Q: What does GGA-PBEsol give for Co2PdGeSi2 in #123 (under an applied pressure of 3 GPa)?
A: The reflectance R at λ = 589 nm is 52.41 %, the RI at 589 nm is 2.444, the extinction coefficient k at 589 nm is 2.947, the RI at 193 nm is 2.130 and the extinction coefficient k at 193 nm is 2.966.

Q: What does HSE06 give for BaYCuS2Te in #63?
A: The calculated band-gap energy is 1.3 eV.

Q: What does GGA-PBEsol give for CoNi2Ga in #123 (remark: without LO-TO splitting)?
A: The highest-frequency Γ mode without LO–TO splitting is 285 cm⁻¹.

Q: What does rVV10 give for C14H24Si2 in #12 (remark: doubtful: two programs disagree under rVV10)?
A: The atomic volume is 9 Å³ per atom.
In the lab, it shows a volume of 10.27 Å³/atom (173 K, diffraction).